Calculations on HfPt2Cu [I4/mmm, no. 139] with PBEsol yield an enthalpy of formation of -0.9 eV atom⁻¹.

Calculations on TiRuRhAl [F-43m, no. 216] with r²SCAN yield an enthalpy of formation of -1.1 eV atom⁻¹.

With HSE06, we obtain for the Ba2MgSeO6 (110) surface [Fm-3m, no. 225] (5.6 Å slab) a calculated smallest direct gap of 2.982 eV.

With PBEsol, we obtain for Ti at the Cu position (Ti_Cu) in stannite copper zinc tin sulfide (1 of 8 replaced) (remark: doubtful: the moment doesn't fit the electron count, so bands are partly filled on this k-mesh) a total magnetization of the cell of 0.519 μB and a maximum local spin moment of 0.265 μB.

Calculations on As at the Si position (As_Si) (5-fold site) in Ba2Al4Si3Ge [C222, no. 21] (1 of 9 replaced) with r2SCAN+SOC (remark: doubtful: it includes the strain energy of another functional's geometry) yield a substitutional energy of -0.3 eV.

With PBEsol, we obtain for Ge substituting for As in LiSeAsS [Cm] (1 in 8) (remark: doubtful: the cell's symmetry or starting geometry may have kept it from a lower structure) a substitutional energy of -0.1 eV.

Calculations on Si at the C position (Si_C) in TiMnGaC [P-6m2, no. 187] (1 of 8 replaced) with PBEsol yield a DOS within ~0.4 eV of E_F of 0.631 states/eV per atom, a spin polarization near E_F of -5.26 %, a total magnetization of the cell of 4.715 μB and a maximum local spin moment of 1.306 μB.

Calculations on a 2D sheet of AgGaP2S6 [C2, no. 5] (thickness of 2 layers) with r2SCAN+D3(BJ) yield a m_e* of 0.41 m_0.

With HSE12, we obtain for the TiNb2Ru3 (11-20) surface [P-3m1, no. 164] (6.6 Å slab) a workfunction of 4.7 eV.

With LDA, we obtain for the NbRuP (001) surface [Pnma, no. 62] (3.6 Å slab) a workfunction of 4.2 eV.

With r²SCAN, we obtain for VCrFe2 [F-43m, no. 216] (remark: doubtful) a DOS within ~0.4 eV of E_F of 0.833 states/eV per atom, a spin polarization near E_F of 49.62 % and a maximum local spin moment of 2.522 μB.

With HSEsol, we obtain for VIr2Zn [P4/mmm, no. 123] a DOS within ~0.2 eV of E_F of 0.547 states/eV per atom and an average Fermi velocity of 5.938 10⁵ m/s.

With HSE06, we obtain for a (100) slab of Ca2Ni2Ge (approximately 9 Å thick, indexed in the ordered unit cell, with Li on the outermost Ca sites) a calculated VBM–CBM gap of 0.0 eV.

Calculations on P at the O position (P_O) in 2H delafossite cuprous aluminate (1 of 16 replaced) with r²SCAN yield a lattice parameter a of 2.875 Å, a cell parameter along the c axis of 11.62 Å, a ⟨d_NN⟩ (dopant site, 4-fold coordination) of 2.221 Å and a per-atom volume change ΔV/V_0 of 5.005 %.

With PBEsol, we obtain for the neutral Cu self-interstitial (Cu_i) in CuAsSe [Pnma, no. 62] (24-atom supercell, elemental reference states) a formation energy E_f of 1.1 eV.

Calculations on neutral Mg on the Cd site (Mg_Cd) in MgCdZn2Se4 [P3m1, no. 156] (32-atom supercell, elemental reference states) with optB88-vdW (remark: doubtful: it includes the strain energy of another functional's geometry) yield a formation energy E_f of -1.6 eV.

Calculations on the La2Ir2Ni (100) surface [Immm, no. 71] (8.5 Å slab) with MS0 yield a calculated VBM–CBM gap of 0.0 eV.

Calculations on the Rb2CdO2 (001) surface [Pbcn, no. 60] (6.3 Å slab) with SG4 yield an E_vac − E_CBM of 1.0 eV.

Calculations on a neutral K vacancy (V_K) in K2LiSb [Cmcm, no. 63] (32 atoms per supercell) with HSE06 (remark: doubtful) yield a total magnetization of the cell of 0.999 μB.

Calculations on the PdNi2Au3Sn6 (10-10) surface [P-3m1, no. 164] (3.6 Å slab) with PET-OMat-S (machine-learned potential) yield a surface energy σ of 0.7 J/m^2.

With PET-OMAD-S (machine-learned potential), we obtain for Ta5Ti6NbAl12 [I4/mmm] an enthalpy of formation of -0.3 eV atom⁻¹.

Calculations on Ta6Nb5 [C2/m, no. 12] with HSE12s yield a DOS within ~0.4 eV of E_F of 1.170 states/eV per atom.

Calculations on the Sc3RhNi2 (110) surface [P4/mmm, no. 123] (6.6 Å slab) with HSE06 yield a DOS within ~0.2 eV of E_F of 0.506 states/eV per atom.

Calculations on TiNb2Mo4Ag [C2/m] with PBEsol yield a calculated VBM–CBM gap of 0.0 eV.

Calculations on a (100) film of SrMnRhGe2 (about 8 Å thick, with Cu for the outermost Mn) with HSE06 (remark: doubtful) yield a workfunction of 3.5 eV.

With LDA, we obtain for Ti2Rh3 [I4/mmm, no. 139] a DOS within ~0.2 eV of E_F of 0.720 states/eV per atom.

With HSE06, we obtain for a (110) slab of ordered Sr1.5Ca0.5Zn (roughly 8 Å in thickness, outermost Ca sites occupied by Ba) a calculated VBM–CBM gap of 0.0 eV.

With PET-MAD-S 1.6 (machine-learned potential), we obtain for cesium tin fluoride [Pnma, no. 62] an atomic volume of 22 Å3/atom. As measured, CsSnF3 (P21/c) has a volume of 22.72 Å³/atom (296 K, diffraction).

Calculations on the (11-20) surface of Y3Se2 [R-3c] (13.7 Å film) with PBEsol yield an average nearest-neighbour interatomic distance of 2.740 Å, a film thickness t from the outermost nuclear positions of 11.70 Å and a smallest interatomic separation of 2.650 Å.

Calculations on a neutral Sc vacancy (V_Sc) in ScHfTaO6 [P42nm, no. 102] (36 atoms per supercell) with r2SCAN+D3(BJ) yield a total magnetization of the cell of 2.908 μB and a maximum local spin moment of 0.539 μB.

Calculations on Bi substituting for Te (site 2 of 2) in Mg2Cd2STe3 [C2] (1 in 12) with evGW@r2SCAN yield a calculated widest gap in the density of states around E_F of 1.055 eV and a calculated energy of the lowest unoccupied state relative to the highest occupied state of 1.055 eV.

Calculations on the (110) surface of CuMoO4 [Cmcm] (4.8 Å film) with r²SCAN yield a magnetic moment per atom of 0.2 μB/atom.